## LaPd2Al2 (space group P4/nmm)
MS0 results
calculated band gap: 0.00 eV

## RaMnTeO6 (space group P312), at 4 GPa
SCAN results
net magnetic moment: 0.33 μB/atom

## Pb3GeSe4 (space group R-3m)
LDA results
calculated band gap: 0.00 eV

## K₄CuAgSbBi (space group No. 8), +0.5% [001] uniaxial strain
HSE06 results
calculated band gap: 1.54 eV

## Hf₃Fe₂Ni (space group No. 139), I4/mmm configuration, 67% heteroatomic pairs
PET-OMat-S (machine-learned potential) results
bulk modulus: 156 GPa

## ThSi2-type YSi2 (space group I41/amd), +1% biaxial strain in the (110) plane
PBEsol results
volume: 19.0 Å³/atom
experiment: unstrained YSi2 (P6/mmm): volume = 17.71 Å³/atom (diffraction)

## A15 Ti3Ir (space group Pm-3n)
HSE06 results
density of states within about 0.2 eV of the Fermi level: 0.817 states/eV per atom

## Ir5CoAl4 (space group P4/mmm), +0.5% biaxial strain in the (001) plane
PBEsol results
density of states within about 0.2 eV of the Fermi level: 0.535 states/eV per atom
spin polarisation near the Fermi level: -58.24 %
largest spin moment on one atom: 1.958 μB
magnetocrystalline anisotropy (positive for an easy axis): 0.324 meV/atom
magnetocrystalline anisotropy per volume (positive for an easy axis): 3.906 MJ/m³
orbital moment of the most magnetic element: 0.025 μB

## RhPd8 (space group I4/mmm)
PET-OMAD-S (machine-learned potential) results
elastic constant C44: 75.66 GPa
Poisson's ratio (Hill average): 0.393
longitudinal speed of sound in a polycrystal: 4.728 km/s
transverse speed of sound in a polycrystal: 1.989 km/s
elastic Debye temperature: 275.1 K

## SrAlBr₆ (space group No. 225)
MACE-MPA-0 (machine-learned potential) results
bulk modulus: 18 GPa

## HfZr₂Pt₄Ge₄ (space group No. 71)
PBEsol results
volume: 16.9 Å³/atom

## BaMnSb2O8 (space group C2/m)
r2SCAN results
formation energy: -1.84 eV/atom